Simulation summary

At the DFT (r2SCAN) level, monoclinic K4Au3F13 (C2/m, #12) shows a volume of 18.7 Å³/atom.
According to hybrid DFT (HSE06), scheelite-type BaWO4 (I41/a, #88) has a volume of 17.0 Å³/atom.
At the DFT-PBE level, ScRu2 (P63/mmc) shows a volume of 16.4 Å³/atom.
According to DFT (r2SCAN), rhombohedral Rb2Sn2O3 (R-3m, #166) has a volume of 23.4 Å³/atom. When it is measured, the volume is 23.07 Å³/atom (diffraction).